{"formula": "Sc₂Pt", "sg": "Pnma, orthorhombic", "case": "(201) face", "xc": "r2SCAN meta-GGA", "γ_surf [J m⁻²]": 1.41}
{"formula": "TlCuZrSe₃", "sg": "Cmcm, orthorhombic", "case": "temperature: 300", "xc": "HSE06 hybrid DFT", "lattice thermal conductivity (LTC) along the highest-LTC direction, HSE06-BTE, 300 K [W m⁻¹ K⁻¹]": 1.33, "mean phonon thermal conductivity κ_ph at 300 K for isotopically pure material (Boltzmann transport, HSE06) [W m⁻¹ K⁻¹]": 0.92, "relative contribution of four-phonon processes to the scattering of heat-carrying modes at 300 K, from the Boltzmann transport equation with HSE06 [%]": 19.4, "thermal-conductivity-weighted median phonon mean free path at 300 K from HSE06 BTE calculations [nm]": 2.6, "a-axis lattice thermal conductivity at 300 K (BTE, HSE06) [W m⁻¹ K⁻¹]": 1.33, "HSE06 phonon thermal conductivity in the b direction at 300 K from Boltzmann transport theory [W m⁻¹ K⁻¹]": 0.29, "lab value": "thermal conductivity 1.15 W/(m K) (295 K)"}
{"formula": "LiFe₂", "sg": "Fd3̄m, cubic", "xc": "r2SCAN meta-GGA", "formation energy per atom [eV atom⁻¹]": 0.36}
{"formula": "Y₄BSe₃", "sg": "R3̄m, rhombohedral", "xc": "r2SCAN meta-GGA", "calculated VBM–CBM gap [eV]": 0.00}